DFT results

trigonal TiSi2C3 (P3m1, #156) by GGA-PBEsol => elastic tensor component C13 92.15 GPa, elastic tensor component C33 422.2 GPa, elastic tensor component C44 32.33 GPa, Voigt-Reuss-Hill Poisson ratio ν_VRH 0.323
MnFeCo2 (P4/mmm) by GGA-PBEsol => elastic tensor component C13 161.5 GPa, elastic tensor component C33 335.1 GPa, elastic tensor component C44 144.3 GPa, maximum atom-resolved spin moment 2.842 μB, Voigt-Reuss-Hill Poisson ratio ν_VRH 0.272
tetragonal Ti3CrRu4 (P4/mmm, #123) by GGA-PBEsol => elastic tensor component C13 155.0 GPa, elastic tensor component C33 405.1 GPa, elastic tensor component C44 97.72 GPa, maximum atom-resolved spin moment 1.839 μB, Voigt-Reuss-Hill Poisson ratio ν_VRH 0.306, polycrystalline longitudinal sound velocity 6.460 km/s
hexagonal VPd3 (P63/mmc, #194) by GGA-PBEsol => elastic tensor component C13 142.1 GPa, elastic tensor component C33 368.4 GPa, elastic tensor component C44 51.68 GPa, maximum atom-resolved spin moment 0.965 μB, Voigt-Reuss-Hill Poisson ratio ν_VRH 0.341, polycrystalline longitudinal sound velocity 5.388 km/s; vs experiment: VPd3 (I4/mmm): longitudinal speed of sound = 5.137 km/s (polycrystal, ultrasonic)
tetragonal Fe13CoIr2 (P4/mmm, #123) by r²SCAN => elastic tensor component C13 156.1 GPa, elastic tensor component C33 296.6 GPa, elastic tensor component C44 119.1 GPa, maximum atom-resolved spin moment 2.951 μB, formation energy referenced to the P4/mmm phases of Fe13Ir3 and Fe13Co3 1.190 meV per atom, Voigt-Reuss-Hill Poisson ratio ν_VRH 0.302
tetragonal Be2Zn3SSe4 (I-4m2, #119) by GGA-PBEsol => elastic tensor component C13 57.27 GPa, elastic tensor component C33 108.8 GPa, elastic tensor component C44 46.52 GPa, Voigt-Reuss-Hill Poisson ratio ν_VRH 0.286, polycrystalline longitudinal sound velocity 5.044 km/s, isotropic aggregate VS 2.760 km/s
trigonal Mo2Al (P-3m1, #164) by GGA-PBEsol => elastic tensor component C13 119.6 GPa, elastic tensor component C33 387.0 GPa, elastic tensor component C44 74.07 GPa, Voigt-Reuss-Hill Poisson ratio ν_VRH 0.320, polycrystalline longitudinal sound velocity 6.478 km/s, isotropic aggregate VS 3.334 km/s
CsLi2BiBr6 (R-3) by GGA-PBEsol => elastic tensor component C13 6.18 GPa, elastic tensor component C33 19.92 GPa, elastic tensor component C44 4.11 GPa, Voigt-Reuss-Hill Poisson ratio ν_VRH 0.286, polycrystalline longitudinal sound velocity 2.311 km/s, isotropic aggregate VS 1.266 km/s
MoRuGe (P-6m2) by GGA-PBEsol => elastic tensor component C13 95.16 GPa, elastic tensor component C33 494.6 GPa, elastic tensor component C44 76.26 GPa, Voigt-Reuss-Hill Poisson ratio ν_VRH 0.324, polycrystalline longitudinal sound velocity 6.124 km/s, isotropic aggregate VS 3.126 km/s
CrFe4Ir4 (I4/mmm) by GGA-PBEsol (remark: doubtful) => elastic tensor component C13 122.5 GPa, elastic tensor component C33 346.6 GPa, elastic tensor component C44 188.4 GPa, Γ-point frequency of the computational cell's topmost phonon branch 261.9 cm-1, maximum atom-resolved spin moment 1.879 μB, Voigt-Reuss-Hill Poisson ratio ν_VRH 0.196
tetragonal Mn2Fe5Al (I4/mmm, #139) by GGA-PBEsol => elastic tensor component C13 197.9 GPa, elastic tensor component C33 236.9 GPa, elastic tensor component C44 178.1 GPa, maximum atom-resolved spin moment 2.449 μB, Voigt-Reuss-Hill Poisson ratio ν_VRH 0.324, polycrystalline longitudinal sound velocity 6.380 km/s
tetragonal ordered In0.8Al0.2P (I-4m2, #119) by GGA-PBEsol => elastic tensor component C13 55.41 GPa, elastic tensor component C33 99.00 GPa, elastic tensor component C44 45.81 GPa, Voigt-Reuss-Hill Poisson ratio ν_VRH 0.289, estimated Vickers hardness (empirical correlation) 5.230 GPa, polycrystalline longitudinal sound velocity 5.163 km/s
rhombohedral ordered PbS0.6Te0.4 (R-3m, #166) by GGA-PBEsol => elastic tensor component C13 41.27 GPa, elastic tensor component C33 74.15 GPa, elastic tensor component C44 47.99 GPa, Voigt-Reuss-Hill Poisson ratio ν_VRH 0.263, polycrystalline longitudinal sound velocity 3.393 km/s, isotropic aggregate VS 1.924 km/s
Fe5PtPdNi3 (P4mm) by GGA-PBEsol => elastic tensor component C13 166.1 GPa, elastic tensor component C33 309.6 GPa, elastic tensor component C44 132.5 GPa, maximum atom-resolved spin moment 2.790 μB, Voigt-Reuss-Hill Poisson ratio ν_VRH 0.293, polycrystalline longitudinal sound velocity 5.766 km/s
tetragonal MgBeZn2O4 (I-42m, #121) by GGA-PBEsol => elastic tensor component C13 134.1 GPa, elastic tensor component C33 181.5 GPa, elastic tensor component C44 91.48 GPa, Voigt-Reuss-Hill Poisson ratio ν_VRH 0.333, polycrystalline longitudinal sound velocity 7.106 km/s, isotropic aggregate VS 3.560 km/s
hexagonal GdNiAl (P-62m, #189) by r²SCAN => elastic tensor component C13 86.24 GPa, elastic tensor component C33 122.8 GPa, elastic tensor component C44 58.59 GPa, maximum atom-resolved spin moment 7.162 μB, Voigt-Reuss-Hill Poisson ratio ν_VRH 0.326, polycrystalline longitudinal sound velocity 4.424 km/s
trigonal Ba2SrFe2SnO9 (P-3m1, #164) by GGA-PBEsol => elastic tensor component C13 85.03 GPa, elastic tensor component C33 289.0 GPa, elastic tensor component C44 82.57 GPa, Γ-point frequency of the computational cell's topmost phonon branch 699.3 cm-1, maximum atom-resolved spin moment 3.042 μB, Voigt-Reuss-Hill Poisson ratio ν_VRH 0.255
tetragonal Ti2ZnAl (P4/mmm, #123) by GGA-PBEsol => elastic tensor component C13 103.8 GPa, elastic tensor component C33 159.6 GPa, elastic tensor component C44 113.9 GPa, Voigt-Reuss-Hill Poisson ratio ν_VRH 0.295, polycrystalline longitudinal sound velocity 6.228 km/s, isotropic aggregate VS 3.360 km/s
tetragonal Cu2CdSiS4 (I-42m, #121) by LDA => elastic tensor component C13 75.75 GPa, elastic tensor component C33 113.0 GPa, elastic tensor component C44 43.11 GPa, Voigt-Reuss-Hill Poisson ratio ν_VRH 0.340, polycrystalline longitudinal sound velocity 5.483 km/s, isotropic aggregate VS 2.699 km/s
rhombohedral Cr2HfVN4 (R3m, #160) by GGA-PBEsol (remark: doubtful) => elastic tensor component C13 196.7 GPa, elastic tensor component C33 382.3 GPa, elastic tensor component C44 184.9 GPa, maximum atom-resolved spin moment 1.946 μB, Voigt-Reuss-Hill Poisson ratio ν_VRH 0.280, polycrystalline longitudinal sound velocity 7.124 km/s
tetragonal MnFe2CoNi2 (P4/mmm, #123) by GGA-PBEsol => elastic tensor component C13 140.2 GPa, elastic tensor component C33 293.8 GPa, elastic tensor component C44 150.0 GPa, maximum atom-resolved spin moment 2.193 μB, Voigt-Reuss-Hill Poisson ratio ν_VRH 0.253, polycrystalline longitudinal sound velocity 6.008 km/s
rhombohedral V2CGe (R3m, #160) by GGA-PBEsol => elastic tensor component C13 145.7 GPa, elastic tensor component C33 332.0 GPa, elastic tensor component C44 153.0 GPa, Voigt-Reuss-Hill Poisson ratio ν_VRH 0.258, polycrystalline longitudinal sound velocity 7.293 km/s, isotropic aggregate VS 4.164 km/s
rhombohedral La6MoO12 (R-3, #148) by GGA-PBEsol => elastic tensor component C13 87.75 GPa, elastic tensor component C33 214.1 GPa, elastic tensor component C44 53.95 GPa, Voigt-Reuss-Hill Poisson ratio ν_VRH 0.321
tetragonal HfPd2Cu (P4/mmm, #123) by GGA-PBEsol => elastic tensor component C13 116.9 GPa, elastic tensor component C33 337.4 GPa, elastic tensor component C44 66.20 GPa, Voigt-Reuss-Hill Poisson ratio ν_VRH 0.348